Simulation summary

## MgSc2HfO6 (P-3m1)
r²SCAN results
electron band mass: 0.97 m₀

## MnAg$_{2}$Sn (Fm$\bar{3}$m)
SevenNet-l3i5 (machine-learned potential) results
remark: without LO-TO splitting
maximum zone-center phonon frequency (no LO-TO splitting): 125 cm⁻¹

## TiMoSi$_{4}$ (F222)
GGA-PBE results
average volume per atom: 13.9 Å³ per atom

## CaMnSO$_{2}$ (P4/mmm), at 2 GPa
LDA results
total magnetic moment per atom: 0.00 μ_B/atom

## TaNb$_{5}$As$_{3}$P$_{3}$ (Cm), +1.2% shear strain between [010] and [001]
PET-OMat-S (machine-learned potential) results
strain energy: 1.239 meV per atom
shearing stress: 1.966 GPa

## MoZrS4 (Cmmm)
GGA-PBEsol results
average volume per atom: 20.2 Å³ per atom

## MnNi$_{2}$Sb (P4$_{2}$/mmc)
PBE+D2 results
remark: not the ground state
total magnetic moment per atom: 1.04 μ_B/atom
lab value: MnNi2Sb (Fm-3m): saturation moment per atom = 0.8175 μB (low-temperature magnetization)

## PtCdPb (P4/nmm)
SevenNet-l3i5 (machine-learned potential) results
E − E(F$\bar{4}$3m ordering): 47.71 meV per atom